vdW-DF-cx run on C3H3IO2 (Cmce), at a pressure of 2 GPa finished: calculated direct gap Eg,dir = 2.386 eV
DD-RSH-CAM run on β-lead(II) oxide (Pbcm), at a pressure of 3 GPa finished: calculated direct gap Eg,dir = 3.144 eV [lab value: PbO (P4/nmm) at ambient pressure: smallest direct gap = 2.84 eV (300 K, optical absorption)]
GW (G0W0 from r2SCAN) run on MgCu2SnS4 (P-42m) finished: calculated direct gap Eg,dir = 0.966 eV [lab value: MgCu2SnS4 (I-42m): band gap = 1.6 eV]
rev-vdW-DF2 run on nitrogen (P6_3/mmc), +2% equibiaxial strain in (0001), other strain components zero finished: calculated direct gap Eg,dir = 7.058 eV [lab value: N2 (Pa-3): optical gap = 8.5 eV (film, 6 K, VUV absorption)]
mBEEF run on InAl2As2Sb (Cm), same cell size and shape as InAl2P2Sb finished: calculated direct gap Eg,dir = 1.680 eV
HSE06 run on In2Tl2Al3P7 (R3m) finished: calculated direct gap Eg,dir = 0.916 eV
r2SCANh run on PbRuO3 (P2_1/m), at a pressure of 8 GPa finished: calculated direct gap Eg,dir = 1.011 eV
SCAN0 run on ReSTe (F-43m), uniaxial strain ε = +1.5% along [110] finished: calculated direct gap Eg,dir = 1.726 eV